Crystal, Symmetry, Method, Cell volume per atom [Å³ per atom], measured
Cs3RbZn2Sn2, Pm, r²SCAN, 43, -
Cs3As5O9, P31m, r²SCAN, 23, volume 21.95 Å³/atom (diffraction)